Formula & Symmetry & System & Theory & Remark & Result & lab value \\
\hline
tetragonal TaPd$_{6}$Zn & P4/mmm & - & PBEsol & - & lowest q = 0 optical phonon frequency ν$_{opt}$ (minus sign if imaginary) 108.4 cm^-1 & - \\
orthorhombic C$_{2}$H$_{3}$P & Cmc2$_{1}$ & - & vdW-DF2 & - & directional harmonic mean hole mass ⟨1/m$_{h}$*⟩⁻¹ 2.494 mₑ & - \\
tetragonal Sr$_{2}$Mn$_{2}$OSe$_{2}$F$_{2}$ & I4/mmm & spins ferromagnetic & BEEF-vdW & doubtful: it includes the strain energy of another functional's geometry & E$_{f}$ -2.2 eV atom⁻¹ & - \\
hexagonal La$_{2}$O$_{2}$S & - & +4.5% biaxial strain in the (0001) plane, other dimensions held & PBEsol & - & total energy per atom referenced to zero strain 53.29 meV per atom; mean biaxial stress (tension positive) 8.746 GPa & - \\
trigonal In$_{3}$Se$_{2}$S & P3m1 & - & optB88-vdW & doubtful: it includes the strain energy of another functional's geometry & E$_{f}$ -0.6 eV atom⁻¹ & - \\
monoclinic TiNb$_{4}$N$_{5}$ & C2/m & - & PET-OMat-S (machine-learned potential) & - & volume per atom 11 Å³/atom & - \\
BaIr2Tl5 & Immm & - & PBEsol & - & DOS within ~0.2 eV of E$_{F}$ 0.480 states/eV per atom & - \\
CoLa₂O₁₂PbSrTe₂ & #146 & - & MACE-MPA-0 (machine-learned potential) & - & lowest q = 0 optical phonon frequency ν$_{opt}$ (minus sign if imaginary) 56.04 cm^-1 & - \\
Th3P4-type Hf$_{3}$N$_{4}$ & - & +2.4% uniaxial strain along [111] & HSE06 & - & calculated lowest direct bandgap 1.962 eV; directional harmonic mean hole mass ⟨1/m$_{h}$*⟩⁻¹ 0.528 mₑ; σ (uniaxial, tension positive) 6.241 GPa & unstrained Hf3N4 (I-43d): band gap 2.05 eV (soft X-ray absorption and emission spectroscopy) \\
rhombohedral Ga$_{2}$AlB$_{2}$N$_{5}$ & R3m & at 9 GPa & HSE06 & - & calculated lowest direct bandgap 4.879 eV & - \\
tetragonal VCoGe$_{2}$ & P4/nmm & - & r²SCAN & - & compression modulus 156 GPa & - \\
monoclinic Mn$_{3}$Fe$_{3}$Co$_{2}$Ni$_{4}$ & P2/m & on the lattice of Mn3Fe3Pt2Ni4 & r²SCAN & - & total magnetic moment per atom 2.2 μB/atom & - \\
Pb4SnSe3Te2 & I4mm & -1% biaxial strain in the (001) plane & r²SCAN & - & volume per atom 31 Å³/atom & - \\
monoclinic Ti$_{3}$SnO$_{8}$ & P2 & +1.5% uniaxial strain along [100], other dimensions held & HSE06 & - & calculated bandgap energy 3.9 eV & - \\
TaMo4Se10 & P1 & at 4.5 GPa & LDA & - & DOS within ~0.4 eV of E$_{F}$ 0.313 states/eV per atom & - \\
monoclinic Sc$_{2}$InAlN$_{4}$ & Cm & - & PBEsol & - & transverse acoustic velocity v$_{T}$ in polycrystalline form 4.927 km/s; θ$_{D}$ from the mean sound velocity 734.2 K & - \\
scheelite-type CaMoO$_{4}$ & - & -0.8% biaxial strain in the (100) plane & BEEF-vdW & - & calculated lowest direct bandgap 3.373 eV & unstrained CaMoO4 (tetragonal scheelite, I41/a): band gap 3.79 eV (powder, UV-vis diffuse reflectance) \\
tetragonal ScMn$_{2}$Al$_{4}$ & I4/mmm & - & MACE-MPA-0 (machine-learned potential) & - & lowest q = 0 optical phonon frequency ν$_{opt}$ (minus sign if imaginary) 151.2 cm^-1 & - \\
triclinic C$_{8}$H$_{6}$N$_{2}$O$_{2}$Te$_{4}$ & P-1 & - & r2SCAN+D3(BJ) & - & volume per atom 15 Å³/atom & - \\
rhombohedral Ca$_{3}$Sn$_{2}$GeF$_{18}$ & R32 & - & PBEsol & - & volume per atom 15 Å³/atom & - \\
orthorhombic TiSn$_{2}$ & Fddd & - & PBEsol & - & compression modulus 81 GPa & - \\
Pt8Al & I4/mmm & - & r²SCAN & - & a-axis lattice constant 8.323 angstrom; lattice parameter c 3.914 angstrom; D$_{calc}$ 19.45 g cm⁻³; nearest-neighbor distance averaged over all atoms 2.721 angstrom & - \\
CsCl-type CsBr & Pm-3m & - & GLLB-SC & - & calculated bandgap energy 8.1 eV & band gap 7.3 eV \\
AlB2-type NbB$_{2}$ & P6/mmm & - & LDA & - & DOS within ~0.2 eV of E$_{F}$ 0.322 states/eV per atom; Fermi-surface average of v$_{F}$ 8.549 10⁵ m/s & - \\